Simulation summary

Q: What does DFT-PBEsol give for Ga2In3As5 [R3m]?
A: The volume is 26.0 Å³ per atom.

Task: estimate the WC result for In4AsSb3 [Amm2].
Answer: volume 33.5 Å³ per atom

Q: What does PET-MAD-S 1.6+D3(BJ) (machine-learned potential) give for Cs3Rb5Pb2Cl12 [R32]?
A: The volume is 34.7 Å³ per atom.

Task: estimate the PBE+D3(BJ) result for Te [C2].
Answer: volume 32.0 Å³ per atom
When Te (P3121) is measured, the volume is 33.99 Å³/atom (diffraction).

Q: What does PET-OMat-S (machine-learned potential) give for YCu2Ge2 [I4/mmm]?
A: The volume is 17.0 Å³ per atom.

Q: What does DFT-PBE give for rammelsbergite (NiAs2)?
A: The volume is 16.9 Å³ per atom.
When it is measured, the volume is 16.29 Å³/atom (diffraction).

Task: estimate the LDA+U result for Y2VPO8 [I-4m2].
Answer: volume 12.1 Å³ per atom

Task: estimate the DFT (LDA) result for PbZrO3 [P4mm].
Answer: volume 13.9 Å³ per atom
As measured, PbZrO3 (Pbam) has a volume of 14.25 Å³/atom (300 K, diffraction).

Q: What does DFT-PBEsol give for SnSiO4 [Cmmm]?
A: The volume is 10.0 Å³ per atom.

Task: estimate the r2SCAN+D3(BJ) result for D023 ZrAl3 [I4/mmm].
Answer: volume 16.9 Å³ per atom
Experimentally, it has a volume of 17.26 Å³/atom (diffraction).

Task: estimate the PET-OMat-S (machine-learned potential) result for Cr6HgGe [Pm-3].
Answer: volume 13.0 Å³ per atom

Q: What does DFT-PBE give for V4GaS8 [F-43m]?
A: The volume is 17.8 Å³ per atom.
In the lab, V4GaS8 (F-43m) shows a volume of 17.34 Å³/atom (diffraction).

Task: estimate the DFT-r2SCAN result for vacancy-ordered double perovskite Rb2PdCl6 [Fm-3m].
Answer: volume 27.2 Å³ per atom
In experiments on Rb2PdCl6 (Fm-3m), the volume is 27.69 Å³/atom (diffraction).

Q: What does CHGNet 0.3.0 (machine-learned potential) give for Al3GaN4 [P-43m]?
A: The volume is 10.9 Å³ per atom.

Q: What does PBE+D3(BJ) give for In3GaAsP3 [Pm]?
A: The volume is 24.9 Å³ per atom.

Q: What does DFT-PBE give for In2PN [P-4m2]?
A: The volume is 20.8 Å³ per atom.

Q: What does PET-MAD-S 1.6 (machine-learned potential) give for Rb2ClBr [P4/mmm]?
A: The volume is 33.0 Å³ per atom.

Task: estimate the GFN1-xTB (tight binding) result for InGaN2 [P3m1].
Answer: volume 15.0 Å³ per atom

Q: What does DFT-PBE give for FeSb2 [Pnnm]?
A: The volume is 20.7 Å³ per atom.
When FeSb2 (Pnnm) is measured, the volume is 20.32 Å³/atom (diffraction).

Task: estimate the DFT-PBEsol result for In6Ga6P9SbAs2 [Pm].
Answer: volume 23.7 Å³ per atom

Task: estimate the DFT-r2SCAN result for RuNiPtAl3 [C2/m].
Answer: volume 13.1 Å³ per atom

Q: What does SevenNet-l3i5 (machine-learned potential) give for MgCd2O3 [Cm]?
A: The volume is 15.4 Å³ per atom.

Task: estimate the SevenNet-0 (machine-learned potential) result for HfSnSi2O8 [I-4m2].
Answer: volume 11.1 Å³ per atom

Task: estimate the DFT-PBEsol result for ScTaB2 [Pmn2_1].
Answer: volume 11.8 Å³ per atom

Task: estimate the BLYP result for LuInScAlO6 [R3].
Answer: volume 12.3 Å³ per atom

Q: What does DFT-PBEsol give for AgCu2Sn [Pmmn]?
A: The volume is 15.3 Å³ per atom.

Q: What does DFT-PBE give for Zr3N2 [C2/m]?
A: The volume is 14.6 Å³ per atom.

Task: estimate the DFT (LDA) result for Sb2SeSTe [Pm].
Answer: volume 26.9 Å³ per atom

Task: estimate the MACE-MPA-0 (machine-learned potential) result for Ba3Zr2SnO9 [Cmmm].
Answer: volume 15.2 Å³ per atom

Q: What does DFT-PBE give for NbWCr2N2 [P4/nmm]?
A: The volume is 11.0 Å³ per atom.

Q: What does DFT-PBE give for MgZnCd8Se10 [Pm]?
A: The volume is 28.9 Å³ per atom.

Task: estimate the PET-OMat-S (machine-learned potential) result for Ta2HfC3 [I4/mmm].
Answer: volume 11.6 Å³ per atom